Calculated properties

With HSE06 hybrid DFT, we obtain for the (010) surface plane of Ca₃Ag₂Ge₄ in C2/m (slab thickness = 4.4 Å) a computed band gap of 0.00 eV.
With HSE06 hybrid DFT, we obtain for VSnS₄ in P2₁/c (remark: doubtful: it includes the strain energy of another functional's geometry) a ΔE_f of -0.52 eV/atom.
With HSE06 hybrid DFT, we obtain for a sheet of Mo4TeSe2S5 a computed band gap of 2.06 eV.
With HSE06 hybrid DFT, we obtain for the neutral oxygen interstitial (Oᵢ) in Ag₂AuGaF₆ in C2/m (30-atom cell, chemical potentials of the pure elements) (remark: doubtful: it includes the strain energy of another functional's geometry) an energy of formation of 2.45 eV.
With r2SCAN meta-GGA, we obtain for Ta2C in P-31m a volume per atom of 13.8 A^3/atom. When Ta2C (P-3m1) is measured, the volume is 13.77 Å³/atom (293 K, diffraction).
With sX-LDA, we obtain for the (001) surface of Sr2SiF8 in C2/m (8.7 Å film) a valence band maximum below the vacuum level of 8.48 eV.
With vdW-DF-C09, we obtain for the (112̄0) surface plane of TiCuAl in P6̄m2 (slab thickness = 4.2 Å) (remark: doubtful: it includes the strain energy of another functional's geometry) a surface energy per unit area of 2.20 J/m².
With M08-SO, we obtain for S substituting for O (1-fold site) in BaTiV2O8 in P-3m1 (1 in 24) a computed maximum gap around the Fermi energy of 5.777 eV and a computed highest occupied to lowest unoccupied eigenvalue gap of 5.777 eV.
With DFT (PBEsol), we obtain for a neutral Ca vacancy (next to 7 Au, 1 Ca and 6 Sn) in Ca2Au3Sn2 in C2/m (42-atom cell) a density of states within about 0.4 eV of the Fermi energy of 0.375 states/eV per atom.
With optB88-vdW, we obtain for Pb₂CdO₂Cl₂ in C2/m an electron band mass of 0.49 m₀.
Calculations on Hg substituting for Al in TiAuAl in F-43m (1 in 8) with BLYP (remark: doubtful: it includes the strain energy of another functional's geometry) yield a ΔE_sub of 1.59 eV.
Calculations on Ta7NbN6 in C2/m with HSEsol yield a volume per atom of 11.5 A^3/atom.